DFT results

- BaSb₂O₆ (P3̄1m, trigonal), neutral O vacancy defect (v_O), 27-atom cell, chemical potentials of the pure elements: SevenNet-l3i5 (machine-learned potential) ΔEf 4.03 eV
- TiHfCN (P4/mmm), V substituting for Ti, 1 in 8: DFT-PBE unit-cell parameter a 3.128 Å, cell length c 4.498 Å, average distance from the dopant site to its 6 nearest neighbors 2.221 Å, relative change in volume per atom -0.525 %
- lithium tin arsenide (LiSn₂As₂), (112̄0)-cut slab, ~8 Å thick: DFT-PBEsol work function φ 4.10 eV
- β-GaS, 2D form, 1L: DFT (LDA) electron effective mass 0.21 m₀
- Mg₂SnSiN₄ (I4̄, tetragonal): PET-OMAD-S (machine-learned potential) elastic stiffness coefficient c44 113.2 GPa, Poisson's ratio from the Hill-averaged bulk and shear moduli 0.293, aggregate compressional wave velocity VP 7.534 km s⁻¹, polycrystalline shear wave velocity 4.076 km s⁻¹, Debye temperature (elastic) 587.5 K
- zinc-blende InSb (F-43m), (110) surface, 9.4 Å film: DFT-PBE valence band maximum below the vacuum level 4.57 eV; vs experiment: ionisation energy 4.77 eV (single crystal, (110) face, 300 K, p-type, 5e14 cm-3, photoelectric emission)
- Sn₂SiGeO₈ (P1, triclinic): MACE-MPA-0+D3(BJ) (machine-learned potential) GH 23.30 GPa, E_VRH 53.64 GPa, max. Γ phonon freq. (computed cell) 969.9 cm^-1, Poisson's ratio from the Hill-averaged bulk and shear moduli 0.151, aggregate compressional wave velocity VP 3.623 km s⁻¹, polycrystalline shear wave velocity 2.322 km s⁻¹
- Sn₂InSbSe₅ (Cm, monoclinic): DFT-PBEsol near-Fermi-level density of states (DOS, window half-width ≈ 0.4 eV) 0.271 states/eV per atom, mixing energy relative to Sn₂Sb₂Se₅ and Sn₂In₂Se₅ in the Cm structure 6.904 meV atom⁻¹
- potassium indium sulfide (KInS₂) (R3̄m, rhombohedral), (112̄0) surface, t_film = 7.9 Å: PET-OMat-S (machine-learned potential) surface energy σ 0.11 J/m²
- Sb2SeTe2 (R-3m), sheet, 2 layers: DFT-HSE06 computed direct gap Eg,dir 0.746 eV; vs experiment: bulk Sb2SeTe2 (alloy, R-3m): band gap 0.38 eV (4.2 K, infrared transmission)
- NbMoS4 (P-6m2): optB88-vdW V/N 18.9 Å³/atom
- cadmium platinum fluoride (CdPtF₆) (R3̄, rhombohedral), neutral Cd vacancy defect (v_Cd), 32-atom host supercell: DFT-HSE06 computed max. energy gap near EF 2.775 eV, computed gap between the highest occupied and lowest unoccupied levels 0.000 eV, net μ_spin per cell 2 μB, highest spin moment of any atom 0.257 μB
- potassium indium telluride (KInTe₂) (I4/mcm, tetragonal), (101) surface, t_film = 8.3 Å: DFT-PBE (remark: doubtful: it includes the strain energy of another functional's geometry) surface energy σ 0.32 J/m²
- tin lead sulfide (SnPbS₂) (P4/mmm, tetragonal), (110) surface, t_film = 8.8 Å: DFT (LDA) CBM depth below vacuum 3.84 eV
- spinel FeCr₂O₄, neutral Cr vacancy defect (v_Cr), 28-atom cell, chemical potentials of the pure elements: r2SCAN+rVV10 (remark: doubtful: it includes the strain energy of another functional's geometry) ΔEf 1.77 eV
- potassium nickel selenide (KNi₂Se₂) (I4/mmm, tetragonal), (100) surface, t_film = 7.8 Å: PET-MAD-S 1.6 (machine-learned potential) surface energy σ 0.32 J/m²
- SnGe₂SSe₂ (P3m1, trigonal), (112̄0) surface, t_film = 5.9 Å: HSE03 computed electronic band gap 0.64 eV
- hafnium zirconium nitride (Hf₃Zr₂N₅) (C2/m, monoclinic), O dopant on a N site (O_N) (site 3 of 3), 6.67% O-doped: DFT-PBEsol unit-cell parameter a 10.64 Å, length of lattice vector b 3.194 Å, cell length c 7.814 Å, average distance from the dopant site to its 6 nearest neighbors 2.327 Å, relative change in volume per atom 0.089 %
- lanthanum scandium hydride (LaScH₄) (R3̄m, rhombohedral), neutral La vacancy defect (v_La), 24-atom host supercell: DFT-PBE average outward displacement of the defect's nearest neighbors 0.113 Å, largest atomic shift in the host crystal 0.259 Å
- molybdenum cobalt sulfide (Mo₂CoS₄) (C2/m, monoclinic), (001) surface, t_film = 5.4 Å: DFT-PBE surface energy σ 1.59 J/m²
- orthorhombic BaPbO₃: AM05 V/N 15.9 Å³/atom; vs experiment: volume 15.44 Å³/atom (diffraction)
- InTeI (P21/c), sheet, 1 layer: PBE+D3(BJ) cleavage energy 0.27 J/m²
- TaNbN2 (Imm2), (100) surface, 5.9 Å film: WC work function φ 3.86 eV
- Ga₈Se₅Te₂S, 2D form: PBEsol+D3(BJ) valence band maximum below the vacuum level 5.63 eV